Simulation summary

- MgVO3 in Cmcm, -3% biaxial strain in the (010) plane: MACE-MPA-0 (machine-learned potential) average volume per atom 14.1 Å^3/atom; vs experiment: unstrained MgVO3 (Cmmm): volume = 13.88 Å³/atom (diffraction)
- monoclinic LaPtSn2 in P2_1/m, no. 11: GGA-PBEsol average volume per atom 24.6 Å^3/atom
- trigonal MoNb5 in P-3m1, no. 164: MS0 average volume per atom 17.3 Å^3/atom
- monoclinic Ta7Ti3 in C2/m, no. 12: PET-MAD-S 1.6 (machine-learned potential) average volume per atom 17.8 Å^3/atom
- Cu7Sn3 in C2/m, -1.5% uniaxial strain along [001]: PET-OMat-S (machine-learned potential) average volume per atom 15.3 Å^3/atom
- tetragonal CuPt4Zn3 in I4/mmm, no. 139, +1.5% (110) biaxial strain: r²SCAN average volume per atom 14.3 Å^3/atom
- CuAlSSe in Cc, P1 order with 67% unlike pairs: GGA-PBEsol (remark: doubtful: it relaxed to a cell whose proportions differ from the given one's by over 8%) average volume per atom 19.6 Å^3/atom
- hexagonal MoPt3 in P6_3/mmc, no. 194: MS-B86bl average volume per atom 15.0 Å^3/atom
- Sc4SiGeS2 in P2/m: r²SCAN average volume per atom 19.4 Å^3/atom
- tetragonal AgFe2Ga3 in P4/mmm, no. 123, FM spin arrangement: GGA-PBEsol average volume per atom 13.1 Å^3/atom
- trigonal Al2C4Ti3W3 in P3m1, no. 156, ε_[0001] = +0.8%, uniaxial: DFT-LDA average volume per atom 11.9 Å^3/atom
- monoclinic ScOF in P21/c, +1% biaxial strain in the (001) plane: r²SCAN average volume per atom 11.7 Å^3/atom; vs experiment: unstrained ScOF (P21/c): volume = 11.46 Å³/atom (diffraction)
- NiAs-type AuSn: r2SCAN-L average volume per atom 23.7 Å^3/atom; vs experiment: volume = 22.35 Å³/atom (diffraction)
- orthorhombic C8O4Te2 in Pnnm, no. 58: HSE06+D3 average volume per atom 17.0 Å^3/atom
- orthorhombic FeK2Se2 in Ibam, no. 72: HSE average volume per atom 29.4 Å^3/atom
- monoclinic AgPd in P2_1/m, no. 11: EAM (force field) average volume per atom 15.8 Å^3/atom
- monoclinic CoFe6Ni6PdPt2 in Cm, no. 8: GGA-PBEsol average volume per atom 11.7 Å^3/atom
- trigonal AsBiCaO6 in P312, no. 149: revTPSS average volume per atom 13.5 Å^3/atom
- tetragonal ytterbium orthoarsenate in I4_1/amd, no. 141, ε_[001] = -1.5%, uniaxial: r²SCAN average volume per atom 12.5 Å^3/atom; vs experiment: unstrained YbAsO4 (I41/amd): volume = 12.64 Å³/atom (293 K, diffraction)
- orthorhombic GeNi4Si3Zr3 in Imm2, no. 44: MACE-MPA-0 (machine-learned potential) average volume per atom 14.6 Å^3/atom
- orthorhombic Ba2Se3Sr2Te in Pmmm, no. 47: GGA-PBEsol average volume per atom 34.5 Å^3/atom
- Zr8Mo in I4/mmm: GAM average volume per atom 22.6 Å^3/atom
- wolframite-type ferric niobate, -2% (001) biaxial strain: r²SCAN average volume per atom 10.6 Å^3/atom; vs experiment: unstrained FeNbO4 (P2/c): volume = 10.82 Å³/atom (diffraction)
- trigonal N2Sc3Sn2Ti in P3m1, no. 156, -0.8% (0001) biaxial strain: SevenNet-l3i5 (machine-learned potential) average volume per atom 16.5 Å^3/atom
- K2SBr3F3 in Fmm2: SevenNet-0 (machine-learned potential) (remark: doubtful: it relaxed to a cell whose proportions differ from the given one's by over 8%) average volume per atom 27.1 Å^3/atom
- α-germanium(II) selenide, -1.5% (001) biaxial strain: rev-vdW-DF2 average volume per atom 23.4 Å^3/atom; vs experiment: unstrained GeSe (Pnma): volume = 22.91 Å³/atom (diffraction)
- tetragonal CrO6Sr2Ta in P4/mcc, no. 124: GGA-PBEsol (remark: not the ground state) average volume per atom 12.2 Å^3/atom
- V6Zn2N in P4/mmm: r²SCAN average volume per atom 12.4 Å^3/atom
- tetragonal Pd4Sc3Ti in I4/mmm, no. 139, +1% (001) biaxial strain: r²SCAN average volume per atom 17.6 Å^3/atom
- tetragonal Al2CuNi in P4/mmm, no. 123: PET-OMAD-S (machine-learned potential) average volume per atom 12.3 Å^3/atom
- monoclinic barium calcium tungsten oxide in C2/m, no. 12: optB88-vdW average volume per atom 15.1 Å^3/atom; vs experiment: Ba2CaWO6 (I4/m): volume = 14.76 Å³/atom (diffraction)
- orthorhombic Cu2LuSi in Cmcm, no. 63, -1% (100) biaxial strain: GGA-PBEsol average volume per atom 15.1 Å^3/atom